First-principles data

Ge2 Hf3 Ir3 Si1 (space group P$\bar{6}$2m, #189) was studied in PBEsol, where its E$_{form}$ equals -0.96 eV/atom.

Within HSE06, of the electrons alone, at long wavelengths, NaTa(BO3)2 (space group R-3) is found to have a birefringence magnitude of 0.238 and an index of refraction of 1.760.

scheelite-type KReO$_4$ was studied in r2SCAN (remark: without LO-TO splitting), where its highest-frequency Γ mode without LO–TO splitting equals 998 cm⁻¹.

Within r2SCAN, O4 Sr3 (space group Imm2, #44) is found to have a low-frequency dielectric constant of 13.4.

In1 Nb1 S2 (space group P6$_3$/mmc, #194) was studied in PBEsol, where its intrinsic resistivity at 300 K equals 58.2 uOhm cm.

Within isotropic Eliashberg theory in PBEsol, Hg2 La1 Lu1 (space group Fm$\bar{3}$m, #225) is found to have a superconducting T$_c$ within the isotropic approximation to Eliashberg theory of 1.9 K.

Within DD-r2SCANH with spin-orbit coupling, Ba1 S4 Sn3 (space group R3m, #160) is found to have a calculated E$_g$ of 0.86 eV.

Cs2GaIBr6 (space group C2/c) was studied in r2SCAN+rVV10, where its modulus of rigidity (G) equals 4.5 GPa and its tensile modulus equals 11.9 GPa.

Cd2 Mg1 Mo1 O6 (space group R3, #146) was studied in HSE06, where its calculated direct gap E$_g$^dir equals 3.39 eV.

Within r2SCAN, Cd1 P4 Sr2 Zn3 (space group Pm, #6) is found to have an average volume per atom of 21.4 Å³ per atom.

Ca1 Ge1 Pt1 (space group I4$_1$md, #109) was studied in r2SCAN, where its average volume per atom equals 21.9 Å³ per atom. When Ca1 Ge1 Pt1 (Pnma) is measured, the volume is 19.59 Å³/atom (diffraction).

N3 Nd2 Th1 (space group I4/mmm, #139) was studied in PBEsol, where its mass density equals 9.32 g cm⁻³ and its density of states at the Fermi level equals 0.23 per eV per atom.